First-principles data

| compound | symmetry | system | method | remark | formation energy [eV/atom] | experimental value |
|---|---|---|---|---|---|---|
| MgAg | R-3m, no. 166 | - | BLYP | doubtful: it includes the strain energy of another functional's geometry | -0.1 | MgAg (Pm-3m): formation enthalpy -36.9 kJ/mol (at 273 K, by solution calorimetry) |
| In4PAs3 | Amm2, no. 38 | - | PBEsol | - | -0.2 | - |
| WTeMoO9 | P3m1, no. 156 | - | PBEsol | - | -1.7 | - |
| W2HfTiO8 | Pmmm, no. 47 | - | PBEsol | - | -2.5 | - |
| SnSi2 | Cm, no. 8 | - | PBE | doubtful: it includes the strain energy of another functional's geometry | 0.1 | - |
| MgSn2Br6 | P-31m, no. 162 | - | PET-MAD-S 1.6+D3(BJ) (machine-learned potential) | - | -1.2 | - |
| Na2TaNbO6 | R3, no. 146 | - | PBE | - | -2.6 | - |
| Li2AlGaO4 | Pc | - | r²SCAN+rVV10 | doubtful: it includes the strain energy of another functional's geometry | -2.7 | - |
| LiAuCuIn | F-43m, no. 216 | - | PET-OMAD-S (machine-learned potential) | - | -0.3 | - |
| Cu3Ir | Pm-3m, no. 221 | - | PBEsol | - | 0.1 | - |
| 3R-niobium(IV) sulfide | - | atomically thin sheet, layer number N = 1 | LDA | doubtful: it includes the strain energy of another functional's geometry | -1.1 | - |
| Nb2WMoS8 | P3m1, no. 156 | - | TPSS | doubtful: it includes the strain energy of another functional's geometry | -0.9 | - |